First-principles data

Task: estimate the DFT-r2SCAN result for the (001) surface of ZrFeGe2 (space group Pbam).
Answer: surface energy γ 1.33 J m⁻²

Q: What does DFT (LDA) give for Ta4Ir5Ga (space group C2/m)?
A: The volume is 15.1 Å³/atom.

Q: What does r²SCAN+rVV10 give for a (11-20)-oriented surface of ZnAlSbSe (space group R3m)?
A: The ionization potential is 5.21 eV.

In experiments on ThOS (P4/nmm), the band gap is 2.22 eV (single crystal, single-crystal optical absorption).
Q: What does DFT-HSE06 give for ThOS (space group P213)?
A: The computed smallest direct gap is 4.75 eV and the computed energy gap including spin-orbit interaction is 4.34 eV.

Task: estimate the DFT-r2SCAN result for VMoC (space group P31m).
Answer: modulus of rigidity (G) 146 GPa and Young's modulus 375 GPa

Q: What does DFT-r2SCAN give for Sn3V4O16 (space group P-1)?
A: The formation energy per atom is -2.19 eV atom⁻¹.

Q: What does r²SCAN+rVV10 give for In2N (space group P-3m1)?
A: The volume is 19.6 Å³/atom.

Task: estimate the DFT-r2SCAN result for Ac3B3N (space group P-1).
Answer: calculated density 8.12 g/cc and E_coh 5.42 eV atom⁻¹